DFT results

r2SCAN+rVV10 gives chalcopyrite CuInSe2 (I-42d) a polycrystalline shear modulus G of 22.9 GPa, an isotropic modulus of elasticity E of 61.4 GPa, a ν (polycrystalline) of 0.341, a C11 of 82.1 GPa, a C12 of 55.5 GPa and a C13 of 55.7 GPa. In the lab, it shows a shear modulus of 21.81 GPa (polycrystal, 295 K, from pulse-echo speeds of sound), a Young's modulus of 68.8 GPa (chalcopyrite, ultrasound) and a Poisson's ratio of 0.35 (polycrystal, 295 K, from pulse-echo speeds of sound).
r2SCAN0 gives LaNiO₂ (P4/mmm, no. 123) a polycrystalline shear modulus G of 88.5 GPa, an isotropic modulus of elasticity E of 225 GPa, a ν (polycrystalline) of 0.270, a C11 of 350 GPa, a C12 of 141 GPa and a C13 of 66.0 GPa.